Calculated properties

Crystal & Space group & System & expt. & Functional & Remark & Volume [Å³ per atom] \\
\hline
BeMn3Te4 & Cm & - & - & HSEsol & - & 28.8 \\
Mn$_3$Si & P4/mmm & - & Mn3Si (Fm-3m): volume 11.67 Å³/atom (diffraction) & LDA & - & 10.3 \\
GeSi5N8 & F-43m & at 6 GPa & - & GFN1-xTB (tight binding) & - & 9.0 \\
tetragonal MgAu2SiTe4 & I-4, No. 82 & - & - & r2SCAN & - & 30.5 \\
O$_8$Ta$_2$W & Cm & +0.75% equibiaxial strain in (001) & - & HSE06 & - & 13.9 \\
Au$_4$Bi$_3$Ge$_4$Sb & P3m1 & - & - & r2SCAN & - & 23.1 \\
MoN$_6$Ta$_5$ & P-6 & - & - & PBEsol & - & 11.1 \\
Mg$_6$SSe$_5$ & P-62m & - & - & r2SCAN+D4 & - & 19.8 \\
AlC$_2$Nb$_2$ & Immm & - & - & MS1 & - & 12.3 \\
Co$_2$SiZn & Cmmm & - & - & HSE06 & - & 10.8 \\
NbP$_2$ & C2/m & -0.5% equibiaxial strain in (001) & - & SCAN+rVV10 & - & 15.8 \\
AlAuZr & P6$_3$/mmc & -3% [11-20] uniaxial strain & - & BEEF-vdW & - & 18.7 \\
Ge$_2$Ti$_2$VZr & P-4m2 & -0.5% equibiaxial strain in (001) & - & SG4 & - & 16.3 \\
Al$_6$GaSb$_7$ & R3m & - & - & PET-OMat-S (machine-learned potential) & - & 30.2 \\
Al$_2$GaV$_3$Zn$_6$ & C2/m & at p = 6 GPa & - & HSE06 & - & 13.3 \\
GaPtZr & P6$_3$/mmc & - & - & LDA & - & 16.5 \\
Ca$_2$MgPd$_2$ & C2/m & - & - & r2SCAN & - & 22.6 \\
half-Heusler HfIrAs & F-43m & - & - & HSE06 & - & 18.5 \\
ordered Ba$_{1.5}$Sr$_{0.5}$GeTe$_4$ & Pm & - & - & PBEsol & - & 35.9 \\
BaLaO & P4/nmm & - & - & HSE12s & - & 40.2 \\
Ca$_2$NiRh & Immm & - & - & r2SCAN+rVV10 & - & 19.2 \\
PbTa$_3$ & P4/mmm & - & - & r2SCAN+SOC & - & 19.2 \\
Bi$_2$Se$_4$Sr$_3$Te$_2$ & R-3m & - & - & HSE06+D3(BJ) & - & 30.0 \\
S$_2$Se$_2$VW & P-6m2 & - & - & LDA & doubtful & 17.9 \\
AlCuGa$_2$La & I-4m2 & - & - & r2SCAN & - & 19.2 \\
CaCuS$_3$Y & C2/m & - & - & SG4 & - & 20.1 \\
LuSbSr & I4/mmm & - & - & r2SCAN & - & 32.0 \\
Pd$_6$YZn & P4/mmm & - & - & PBEsol & - & 15.5 \\
Mg3MoP4 & Pmn21 & +1% uniaxial strain along [100] & - & r2SCAN & - & 23.7 \\
Zn7Se2S4Te & Cm & - & - & PET-OMAD-S (machine-learned potential) & - & 21.2 \\
anatase TiO2 & I41/amd & - & volume 11.17 Å³/atom (diffraction) & LDA & - & 11.1 \\
In4P3Sb & I-42m & - & - & PET-OMat-S (machine-learned potential) & - & 28.7 \\